r²SCAN run on V3PtN in Pm-3m, no. 221 finished: bulk modulus B = 268 GPa
HSE run on Rb4ZrTiAs4 in I222, on the lattice of Rb4ZrTiSb4 finished: bulk modulus B = 4 GPa
PET-MAD-S 1.6 (machine-learned potential) run on CsAsCl6 in R-3m finished: bulk modulus B = 11 GPa
MACE-MPA-0 (machine-learned potential) run on Ni3Co2 in C2/c, no. 15 finished: bulk modulus B = 212 GPa
GGA-PBEsol run on SrSi4O9 in P-6c2, no. 188 finished: bulk modulus B = 139 GPa
r²SCAN run on ZrTl6 in Fm-3m, no. 225, on the lattice of ZrIn6 finished: bulk modulus B = 82 GPa
MACE-MPA-0 (machine-learned potential) run on Rh6MnCuGa8 in I4/mmm, no. 139 finished: bulk modulus B = 145 GPa
r²SCAN run on Sc4RuPd2Zn in R-3m, no. 166 finished: bulk modulus B = 115 GPa
r²SCAN run on MnCo2Tl3 in P4/mmm, no. 123 finished: bulk modulus B = 46 GPa
PET-OMat-S (machine-learned potential) run on ordered Ta0.875Nb0.125 in C2/m, no. 12 finished: bulk modulus B = 185 GPa
rVV10 run on 1T-VSe2 in P-3m1, at 0.5 GPa finished: bulk modulus B = 41 GPa [observed: VSe2 (1T trigonal, P-3m1): bulk modulus 46.5 GPa (300 K, high-pressure powder x-ray diffraction)]
r²SCAN run on Fe6BGe2 in P-62m, no. 189 finished: bulk modulus B = 179 GPa
PET-OMat-S (machine-learned potential) run on ordered Ga0.5Al0.5As0.5Sb0.5 in Pmc21, no. 26 finished: bulk modulus B = 53 GPa
rigid-ion Morse (force field) run on Sr4ZnO5 in I4/m, no. 87 finished: bulk modulus B = 81 GPa
PET-OMat-S (machine-learned potential) run on Pd5Li in Cmmm, no. 65 finished: bulk modulus B = 134 GPa
HSE12s run on VRuFeIn in F-43m, no. 216 finished: bulk modulus B = 212 GPa